First-principles data

We ran PBE+D3(BJ) on ZrTe2 [P-3m1, No. 164] (under -0.75% of biaxial strain in the (0001) plane) and found that its near-Fermi-level density of states (DOS, window half-width ≈ 0.4 eV) is 0.354 states/eV per atom. When CdPt3 [Pm-3m, No. 221] is calculated with r2SCAN+rVV10, the near-Fermi-level density of states (DOS, window half-width ≈ 0.2 eV) is 0.957 states/eV per atom. When neutral antisite germanium on the silicon sublattice in GeSiO4 [Cmmm, No. 65] (24-atom cell, from the pure elements) is calculated with DFT (PBEsol), the defect formation enthalpy ΔHf is 3.0 eV. We ran rVV10 on a 2D form of PbO [P4/nmm, No. 129] (1 layer) and found that its CBM depth below vacuum is 2.3 eV. When the (11-20) surface plane of ZnScInO4 [R3m, No. 160] (6.8 Å film) is calculated with DFT (PBEsol), the CBM depth below vacuum is 3.7 eV. When a neutral Zn-on-Mg antisite (site 2 of 3) in MgZnSe2 [P3m1] (36-atom cell, from the pure elements) is calculated with DFT (PBEsol), the defect formation enthalpy ΔHf is 1.1 eV. We ran DFT (PBE) on a chlorine atom occupying a sulfur lattice site (site 1 of 4) in 8H-ZnS (1 in 24) and found that its substitutional energy is 1.6 eV. Measurements on TbSe (Fm-3m) find an ordered moment of 7.5 μB (for Tb, 4.2 K). When rock-salt TbSe [Fm-3m] is calculated with DFT (PBEsol), the avg. Fermi velocity vF is 0.733 10⁵ m/s, the spin polarization near EF is -91.74 % and the maximum local spin moment is 5.544 μ_B. We ran AM05 on the (001) surface plane of CsSi [Cmcm, No. 63] (5.8 Å film) and found that its workfunction is 2.5 eV. When the (110) surface plane of NiCoB2 [Amm2, No. 38] (5.2 Å film) is calculated with DFT (PBE), the near-Fermi-level density of states (DOS, window half-width ≈ 0.2 eV) is 0.455 states/eV per atom. We ran DFT (r2SCAN) on Al3Cu3Ru4 [C2/m, No. 12] and found that its near-Fermi-level density of states (DOS, window half-width ≈ 0.2 eV) is 0.719 states/eV per atom. When the (10-10) surface plane of Mg3SSe2 [P-3m1, No. 164] (6.6 Å film) is calculated with DFT-LDA, the CBM depth below vacuum is 3.7 eV. We ran DFT (PBEsol) on AlLiS2 [R3m, No. 160] and found that its formation energy from the elements is -1.1 eV atom⁻¹. We ran DFT (r2SCAN) on a neutral F interstitial in CdIn2Se4 [P-42m] (28-atom cell, from the pure elements) (remark: doubtful: it includes the strain energy of another functional's geometry) and found that its defect formation enthalpy ΔHf is -1.6 eV. We ran DFT (PBEsol) on a neutral vacancy on the aluminum sublattice in fluorite-type CuAl2 [Fm-3m, No. 225] (48-atom cell) (remark: doubtful) and found that its near-Fermi-level density of states (DOS, window half-width ≈ 0.4 eV) is 0.337 states/eV per atom. When the (11-20) surface plane of wurtzite MgTe [P6_3mc, No. 186] (4.6 Å film) is calculated with DFT (r2SCAN), the CBM depth below vacuum is 2.8 eV. In the lab, GeS (Pnma) shows a volume of 20.48 Å³/atom (diffraction). When GeS [R3m] is calculated with DFT (PBE), the atomic volume is 21 Å³ per atom. When AlGa2Sb3 [P3m1, No. 156] is calculated with PET-OMat-S+D3(BJ) (machine-learned potential), the formation energy from the elements is -0.1 eV atom⁻¹. When the neutral hydrogen interstitial in In5PAs4 [Cm, No. 8] (30-atom cell, from the pure elements) is calculated with DFT (r2SCAN) (remark: doubtful), the defect formation enthalpy ΔHf is 1.3 eV. We ran DFT (PBEsol) on a lithium atom occupying a zinc lattice site in ZnMg3O4 [Pm-3m, No. 221] (1 in 4) and found that its calculated largest energy gap near the Fermi level is 3.278 eV and its calculated energy gap between occupied and unoccupied states is 0.000 eV. When a 2D form of Sn4Se3S5 is calculated with revTPSS (remark: doubtful), the valence band maximum below the vacuum level is 6.4 eV. We ran DFT (PBE) on InGaNSb [R3m] and found that its near-Fermi-level density of states (DOS, window half-width ≈ 0.2 eV) is 0.226 states/eV per atom. Experimentally, Na2CO3 (C2/m) has a formation enthalpy of -1131 kJ/mol (298 K). We ran DFT (PBE) on Na2CO3 [C2/m, No. 12] and found that its formation energy from the elements is -1.8 eV atom⁻¹. We ran rev-vdW-DF2 on the (100) surface plane of AuZr2 [I4/mmm, No. 139] (8.3 Å film) and found that its workfunction is 3.7 eV. When the (100) surface plane of W3Ge2Si4 [C2/m, No. 12] (6.0 Å film) is calculated with RPBE (remark: doubtful: it includes the strain energy of another functional's geometry), the γ_surf is 2.3 J/m2. When InGaAl2O6 [R3] is calculated with DFT (PBEsol), the D_calc is 5.720 g/cc, the avg. NN distance rNN is 1.911 Å, the lattice constant a is 5.022 Å, the c is 13.34 Å, the average nearest-neighbor distance around Ga (CN = 6) is 2.015 Å and the average nearest-neighbor distance around In (CN = 6) is 2.180 Å. When the neutral hydrogen interstitial in Al (27-atom cell) is calculated with PBE+D3(BJ) (remark: doubtful), the near-Fermi-level density of states (DOS, window half-width ≈ 0.4 eV) is 0.413 states/eV per atom. When the neutral oxygen interstitial in AlP [Imm2, No. 44] (under -1% of biaxial strain in the (110) plane, 32-atom cell, Al-rich) is calculated with DFT (PBE) (remark: doubtful: it includes the strain energy of another functional's geometry), the defect formation enthalpy ΔHf is -1.4 eV. We ran HSE06@PBE on a 2D form of Mo3S4Se2 [Cm, No. 8] (2 layers) (remark: doubtful) and found that its valence band maximum below the vacuum level is 5.5 eV. When Mg2AuAgZn2 [P-6m2] is calculated with rev-vdW-DF2, the near-Fermi-level density of states (DOS, window half-width ≈ 0.4 eV) is 0.262 states/eV per atom. We ran WC on a neutral vacancy on the zinc sublattice in ZnMgO2 [P4/mmm, No. 123] (32-atom cell, from the pure elements) (remark: doubtful: it includes the strain energy of another functional's geometry) and found that its defect formation enthalpy ΔHf is 4.6 eV. We ran DFT (PBE) on SiC7 [Amm2, No. 38] and found that its lattice constant a is 2.671 Å, its lattice parameter b is 5.404 Å, its c is 7.689 Å, its D_calc is 3.356 g/cc, its avg. NN distance rNN is 1.597 Å and its average nearest-neighbor distance around Si (CN = 4) is 1.765 Å.